DFT results

According to OFR2, L10 FePt in P4/mmm (at a pressure of 6 GPa) has a cell volume per atom of 13.2 A^3/atom. In the lab, FePt (P4/mmm) at ambient pressure shows a volume of 13.80 Å³/atom (diffraction).

At the r2SCAN+rVV10 level, ZrIr2Pt in P4/mmm shows a formation energy from the elements of -0.90 eV per atom.

At the HISS level, Ti4RuPd in P4/mmm (-3% biaxial strain in the (001) plane) (remark: without LO-TO splitting) shows a highest phonon wavenumber at q = 0 (without LO–TO splitting) of 358 cm⁻¹.

According to PET-OMAD-S (machine-learned potential), thiogallate-type CdAl2S4 has a bulk modulus K of 41 GPa. In experiments on it, the bulk modulus is 44.6 GPa (defect chalcopyrite, second-order Birch-Murnaghan fit, high-pressure X-ray diffraction).

According to DFT (LDA), rocksalt InSe in Fm-3m (+3% uniaxial strain parallel to [001]) (remark: without LO-TO splitting) has a highest phonon wavenumber at q = 0 (without LO–TO splitting) of 119 cm⁻¹. In experiments on unstrained InSe (gamma (layered), R3m), the highest zone-centre phonon is 227 cm⁻¹ (Raman).

At the r2SCAN+SOC level, Sr2PtAl in R3m (remark: doubtful: it includes the strain energy of another functional's geometry) shows a formation energy from the elements of -0.70 eV per atom.

According to DFT-r2SCAN, MgBiO3 in R-3 ((10-10)-plane biaxial strain: -1%) has a cell volume per atom of 13.3 A^3/atom.

According to DFT-r2SCAN, Ba2Zr2AsP in Imma has a lowest optical phonon frequency at Γ (imaginary shown as negative) of 55.58 cm⁻¹.

According to PET-OMat-S (machine-learned potential), Co5Ni in P4/mmm has a lowest optical phonon frequency at Γ (imaginary shown as negative) of 112.0 cm⁻¹.

According to SCAN, B8 AlAs ((0001)-plane biaxial strain: +2.4%) has an electronic density of states near the Fermi level (within about 0.2 eV) of 0.129 states/eV per atom, an energy relative to the unstrained structure of 11.39 meV atom⁻¹ and an average in-plane stress (tensile positive) of 4.375 GPa.

At the TM level, half-Heusler NbIrGe in F-43m (+3% uniaxial strain along [111]) shows an energy relative to the unstrained structure of 8.346 meV atom⁻¹ and a uniaxial stress (+ tensile, − compressive) of 7.260 GPa.

At the DFT-PBEsol level, YZn3InO6 in R3m shows a hole effective mass (harmonic mean over directions) of 0.875 m_0, a G_Hill of 39.07 GPa, a polycrystalline Young's modulus (Hill) of 106.0 GPa, a stiffness matrix element C11 of 188.0 GPa and a stiffness matrix element C12 of 117.9 GPa.

At the DFT-HSE06 level, Au2Al2SeS3 in C2 shows a ρ_calc of 5.960 g cm⁻³, a nearest-neighbor distance averaged over all atoms of 2.315 Å, a lattice parameter along the a axis of 12.07 Å, a b-axis lattice constant of 5.729 Å, a length of lattice vector c of 5.732 Å and an angle β between the conventional lattice vectors a and c of 118.8 degrees.

According to DFT-PBEsol, La3Au3Bi2SbH3 in R3 has a cell volume per atom of 20.9 A^3/atom.

According to MACE-MPA-0 (machine-learned potential), TaNb6Au in Pm-3 (remark: without LO-TO splitting) has a highest phonon wavenumber at q = 0 (without LO–TO splitting) of 188 cm⁻¹.

At the optB86b-vdW level, TiMoSi2 in C2/m (on the lattice of TiNbSi2) shows an electronic density of states near the Fermi level (within about 0.2 eV) of 0.707 states/eV per atom and a ⟨vF⟩ of 4.396 10⁵ m/s.

According to DFT-HSE06, Pb4HgSTe4 in R3m has a formation energy from the elements of -0.28 eV per atom.

At the vdW-DF2 level, Mg2Al2Te4Se in P-3m1 (+0.5% uniaxial strain parallel to [1-100]) shows a theoretical band-gap energy of 0.53 eV.

According to HISS, AuSn in Fm-3m has a theoretical band-gap energy of 0.00 eV. In experiments on AuSn (B8_1, P63/mmc), the band gap is 0 eV (a metal, no gap).

According to PET-OMAD-S (machine-learned potential), CaMgPt2Al in I-4m2 (remark: without LO-TO splitting) has a highest phonon wavenumber at q = 0 (without LO–TO splitting) of 334 cm⁻¹.

At the DFT-HSE06 level, Sr2CaO3 in P-3m1 ((0001)-plane biaxial strain: -1%) shows a theoretical band-gap energy of 4.83 eV.

According to DFT-HSE06, Ag2HgI4 in I-42m has a lattice parameter along the a axis of 6.607 Å, a length of lattice vector c of 12.82 Å, a ρ_calc of 5.481 g cm⁻³, a nearest-neighbor distance averaged over all atoms of 2.841 Å and an average nearest-neighbor distance around Ag (CN = 4) of 2.862 Å. As measured, Ag2HgI4 (I-4) has a density of 6.1 g/cm³ (298 K).

According to HISS, CaCuSn in P4/nmm has a cell volume per atom of 23.6 A^3/atom.

At the DFT-r2SCAN level, In2Al3P5 in I-4m2 shows a S-wave velocity of the polycrystalline material of 3.568 km s⁻¹ and a Debye temperature from elastic constants of 419.5 K.

At the DFT-PBEsol level, RbBr2 in I4/mmm shows a lowest optical phonon frequency at Γ (imaginary shown as negative) of 16.10 cm⁻¹.

At the DFT-HSE06 level, ScIn2Ga2N5 in Imm2 shows a theoretical minimum direct energy gap of 1.980 eV and a hole effective mass (harmonic mean over directions) of 0.680 m_0.

According to vdW-DF3-opt1, BaMg3Se4 in Pm-3m has a formation energy from the elements of -1.23 eV per atom.

According to MEAM (force field), δ-Al3Ni2 (shear strain of +0.75% between the [0001] and [11-20] directions) (remark: without LO-TO splitting) has a highest phonon wavenumber at q = 0 (without LO–TO splitting) of 419 cm⁻¹.

According to LDA (VWN), LiTl2AlCl6 in Fm-3m (remark: doubtful) has an electron band mass of 0.41 m_0.

At the DFT-r2SCAN level, ScHfCo4 in F-43m shows a cell volume per atom of 13.0 A^3/atom.

According to PET-OMat-S (machine-learned potential), Sr2Mg2Pd2SnGe3 in C2 has a S-wave velocity of the polycrystalline material of 2.321 km s⁻¹ and a Debye temperature from elastic constants of 272.9 K.

At the DFT-HSE06 level, InGeSb in P3m1 shows a cell volume per atom of 26.2 A^3/atom.